tungsten disulphide (WS₂), 2D slab, +2% equibiaxial in-plane strain / DFT-HSE06 / calculated direct gap Eg,dir 2.119 eV
CrMnO₄ (Cmmm, orthorhombic) / revPBE / net magnetic moment μ 0.2 μB per atom; vs lab value: Mn0.5Cr0.5O2 (alloy, orthorhombically distorted rutile, CaCl2 type, Pnnm): saturation moment per atom 0.107 μB
W₂MoReS₈ (Pmm2, orthorhombic), uniaxial strain ε = -0.75% along [100] / PBE+D3(BJ) / density of electronic states g(E) within roughly 0.4 eV on either side of the Fermi level 0.226 states/eV per atom / strain energy per atom 0.588 meV atom⁻¹ / tension-positive uniaxial stress -1.466 GPa
NiAs-type magnesium telluride (P6₃/mmc, hexagonal) / DFT (LDA) / cell volume per atom 26 Å3/atom; vs lab value: MgTe (P63mc): volume 33.00 Å³/atom (diffraction)
PbZnSe₂ (P3m1, trigonal) / DFT-PBEsol / cell volume per atom 29 Å3/atom
TiSiC₂ (P3m1, trigonal), (0001)-plane biaxial strain: +1.2% / DFT-PBE (remark: doubtful) / effective mass of electrons 0.29 m_e
InBAsSb (R3m, rhombohedral) / DFT-PBE / second-order elastic constant C44 32.79 GPa / Poisson's ratio (Hill) 0.251 / Vickers hardness predicted by an empirical model 5.544 GPa / longitudinal sound speed in the polycrystalline material 4.433 km s⁻¹ / transverse elastic wave velocity in the polycrystal 2.556 km s⁻¹ / Debye temperature ΘD from the average sound velocity 293.7 K
Nb₄WCN₄ (R3m, rhombohedral) / optB86b-vdW / density of electronic states g(E) within roughly 0.2 eV on either side of the Fermi level 0.439 states/eV per atom